DFT results

crystal  space group  case  theory  remark  result  experiment
tetragonal HfMn2As2  I4/mmm  +0.5% biaxial strain in the (110) plane  r2SCAN meta-GGA  -  cell length a 3.991 Å; lattice parameter c 9.300 Å; mass per unit volume 9.825 g/cm3; average nearest-neighbour interatomic distance 2.433 Å; distance from hafnium to the closest atom in its first coordination shell 3.064 Å; maximum first-shell bond length around hafnium 3.419 Å  -
Sc6MgZnO2  Fm-3m  +1.6% biaxial strain in the (110) plane  rMS-RPBEl  -  electronic density of states near the Fermi level (within about 0.2 eV) 0.500 states/eV per atom  -
η-AuSn4  Ccce  -  DFT (PBEsol)  -  volume per atom 24.8 Å³/atom  AuSn4 (Aea2): volume = 24.84 Å³/atom (diffraction)
hexagonal AgHgAl2O4  P-6m2  on the lattice of AgAuAl2O4  HSE06 hybrid DFT  -  electronic density of states near the Fermi level (within about 0.2 eV) 0.181 states/eV per atom  -
monoclinic Pb2ZnSn3S6  C2/m  -  DFT (PBEsol)  -  median optical transition energy 2.563 eV  -
orthorhombic InGa3PAs3  Pmm2  -  r2SCAN meta-GGA  -  mass per unit volume 5.144 g/cm3; average nearest-neighbour interatomic distance 2.444 Å; cell length a 4.036 Å; b lattice parameter 8.103 Å; lattice parameter c 5.723 Å; mean distance between the arsenic site and the 4 closest atoms 2.505 Å  -
trigonal Pd2SbTe3  P-3m1  -  r2SCAN meta-GGA  -  mass per unit volume 8.060 g/cm3; average nearest-neighbour interatomic distance 2.699 Å; cell length a 8.152 Å; lattice parameter c 5.136 Å; mean distance between the antimony site and the 3 closest atoms 2.764 Å  -
KAuCdTe2  P2/c  -  AM05  doubtful: it includes the strain energy of another functional's geometry  E_f -0.48 eV/atom  -
SnVF5  Immm  no spin  GAM  -  electronic density of states near the Fermi level (within about 0.4 eV) 0.962 states/eV per atom  -
LiBa2CuP2  P-6m2  -  PET-OMat-S (machine-learned potential)  -  K0 48 GPa  -
trigonal La2CI2  P-3m1  -  rev-vdW-DF2  -  E_f -1.13 eV/atom  -
tetragonal K2TeI6  I4/m  -  PET-MAD-S 1.6 (machine-learned potential)  -  E_f -1.03 eV/atom  -
SrTa2O6  C2/m  -  PBE0  -  calculated Eg^dir 6.507 eV  SrTa2O6 (orthorhombic, Pnma): band gap = 4.4 eV
cubic WZn6  Fm-3m  -  r2SCAN meta-GGA  -  electronic density of states near the Fermi level (within about 0.2 eV) 0.472 states/eV per atom; Hill shear modulus 54.04 GPa; E_Hill 139.9 GPa; elastic constant C11 153.9 GPa; elastic constant C12 93.02 GPa; elastic constant C44 79.33 GPa  -
tetragonal Au4CuBi4  I-42m  at 2 GPa  r2SCAN+D3(BJ)+SOC  -  electronic density of states near the Fermi level (within about 0.2 eV) 0.429 states/eV per atom  -
monoclinic Ca2Ru3O8  C2/m  -  DFT-LDA  -  electronic density of states near the Fermi level (within about 0.4 eV) 0.653 states/eV per atom; DOS spin polarization near EF -9.23 %; largest local magnetic moment (spin contribution) 0.319 μB  -
triclinic FeTeCl7  P1  -  r2SCAN+D3(BJ)  doubtful  harmonic mean of the directional hole effective masses 2.872 m₀  -
rhombohedral PNi2GaO6  R3  -  MACE-MPA-0 (machine-learned potential)  -  K0 199 GPa  -
orthorhombic TiRuSi  Pnma  -2% uniaxial strain along [010]  HSE06 hybrid DFT  doubtful: the average over energy may be far from the value at the Fermi level itself, and can even change the other way  electronic density of states near the Fermi level (within about 0.4 eV) 0.176 states/eV per atom  -
tetragonal K2SrTa2O7  I4/mmm  -  r2SCAN meta-GGA  -  E_f -3.01 eV/atom  -
trigonal Hf4NbS8Te2  P3m1  +2% uniaxial strain along [11-20], other dimensions held  SOGGA  -  calculated energy gap 0.00 eV  -
cubic Co4CuSe8  F-43m  -0.5% biaxial strain in the (111) plane  DFT (PBEsol)  -  electronic density of states near the Fermi level (within about 0.4 eV) 0.536 states/eV per atom; energy relative to the unstrained structure 0.172 meV atom⁻¹; mean in-plane stress (negative in compression) -0.336 GPa  -
monoclinic HfS3  P2_1/m  +3% uniaxial strain along [100]  DFT-LDA  -  volume per atom 19.2 Å³/atom  -
monoclinic Ca3Li4In2  C2/m  -  DFT (PBEsol)  -  E_f -0.26 eV/atom  -